DFT results

LaScNb2O8 (I-4)
functional: r2SCAN meta-GGA
enthalpy of formation: -3.33 eV atom⁻¹

Al4PNSb2 (P-4m2)
functional: DFT-LDA
enthalpy of formation: -0.32 eV atom⁻¹

Zn3S2Se (Cmc21)
functional: PET-OMat-S+D3(BJ) (machine-learned potential)
enthalpy of formation: -0.80 eV atom⁻¹

ordered HfSi0.5Ge0.5 (Amm2)
functional: r2SCAN meta-GGA
enthalpy of formation: -0.75 eV atom⁻¹

Sr2PbO4 (P21/m)
functional: DFT (PBEsol)
enthalpy of formation: -1.93 eV atom⁻¹
measured: Sr2PbO4 (Pbam): formation enthalpy = -1565 kJ/mol (powder, 298.15 K, isoperibol solution calorimetry in 6M HCl)

PbGa2MgN4 (I-42m)
functional: DFT (PBEsol)
enthalpy of formation: -0.23 eV atom⁻¹

Mn3Cd3S2Se4 (P-3m1)
functional: DFT-LDA
remark: not the ground state; doubtful: it includes the strain energy of another functional's geometry
enthalpy of formation: -0.41 eV atom⁻¹

Ba2Mg3In (R-3m)
functional: AM05
enthalpy of formation: -0.21 eV atom⁻¹

BiIn2NaI6 (R3)
functional: TPSS
remark: doubtful: it includes the strain energy of another functional's geometry
enthalpy of formation: -0.69 eV atom⁻¹

In4GaP4Bi (Imm2)
functional: DFT-LDA
enthalpy of formation: -0.14 eV atom⁻¹

SnMg2GeN4 (Pmn21)
functional: HSE06 hybrid DFT
enthalpy of formation: -0.48 eV atom⁻¹

AuRb2H (R-3m)
functional: DFT (PBEsol)
enthalpy of formation: -0.10 eV atom⁻¹

Hf3S5Se (Cm)
functional: HSE06+D3(BJ)
enthalpy of formation: -1.82 eV atom⁻¹

Mg2Cu3P (R-3m)
functional: MACE-MPA-0 (machine-learned potential)
enthalpy of formation: -0.19 eV atom⁻¹

RbIrTe2 (P-3m1)
functional: MS2
enthalpy of formation: -0.56 eV atom⁻¹

Mg2Sc6N (Fm-3m)
functional: DFT (PBEsol)
enthalpy of formation: -0.47 eV atom⁻¹